Simulation summary

* InAlO3 (R32): DFT (PBE) (remark: without LO-TO splitting) highest zone-center phonon frequency 649 cm⁻¹
* HfO2 (Pca21): DFT (PBEsol) (remark: without LO-TO splitting) highest zone-center phonon frequency 726 cm⁻¹ [observed: HfO2 (P21/c): highest zone-centre phonon 773 cm⁻¹ (Raman scattering)]
* Be<sub>3</sub>Cd<sub>4</sub>SeTe<sub>6</sub> (R3m, no. 160): PET-MAD-S 1.6 (machine-learned potential) (remark: without LO-TO splitting) highest zone-center phonon frequency 480 cm⁻¹
* ordered Hf<sub>0.25</sub>Ti<sub>0.75</sub> (P4/mmm, no. 123), +4.5% shear strain between [110] and [001]: DFT (PBE) (remark: without LO-TO splitting) highest zone-center phonon frequency 220 cm⁻¹